DFT results

Crystal  Symmetry  System  Method  Remark  Calculated minimum direct band gap [eV]  experimental value
2H-WSSe  -  2D sheet, 2L  GLLB-SC  -  1.561  WSSe (alloy, P63/mmc): optical gap = 1.77 eV (1 layer, micro-photoluminescence peak)
SnF2  P41212, #92  (001)-oriented surface, d_slab = 6.4 Å  DFT (PBE)  -  3.128  -
Li2AgSb  Cmcm  (100) surface, 8.1 Å film  HSE06@PBE  -  0.817  -
InGaN2  P3m1  (11-20) surface, 5.0 Å film  HSE06@PBE  -  1.618  In0.5Ga0.5N (alloy, wurtzite, P63mc): band gap = 1.75 eV (film, 295 K, optical absorption)
Mg2ZnO3  C2/m, #12  (100)-oriented surface, d_slab = 12.8 Å  DFT (PBE)  -  2.514  -
As4P3I3  Cm, #8  -  HSEsol  doubtful: the gap is so narrow that the bands may be crossed or inverted  0.167  -
orthorhombic MgGeN2  Pna21, #33  -  DFT (PBEsol)  -  2.772  MgGeN2 (Pna21): band gap = 4.28 eV (film, optical transmittance)
HfZrN2I2  R3m, #160  -  DFT-LDA  -  1.779  -
NaLaO2  I41/amd  (001) surface, 8.5 Å film  HSE06@PBE  -  3.302  -
NaScZn4N4  P2/m, #10  (100)-oriented surface, d_slab = 17.3 Å  DFT (PBEsol)  -  0.862  -
ordered Sc2Se0.5Te2.5  Cm, #8  2D sheet, number of layers: 1  vdW-DF  -  0.522  -
alpha-cristobalite SiO2  -  (001)-oriented surface, d_slab = 7.0 Å  HSE06@PBE  -  5.441  bulk SiO2 (P42/mnm): optical gap = 8.75 eV (single crystal, 290 K, optical absorption threshold)
In4Te2SeS  Pm, #6  2D sheet, 2L  revPBE+D3(BJ)  -  1.139  -
α-GeS  -  2D sheet, number of layers: 1  HSE06 hybrid DFT  -  2.533  bulk GeS (Pnma): smallest direct gap = 1.6 eV (single crystal, room-temperature absorption)
ZrTiO4  Pmma  (100) surface, 7.8 Å film  r²SCAN0  -  5.593  bulk ZrTiO4 (alloy, Pbcn): band gap = 3.65 eV (diffuse reflectance at room temperature)
In2GaSbAs2  P3m1, #156  (11-20)-oriented surface, d_slab = 8.8 Å  HSEsol  -  1.347  -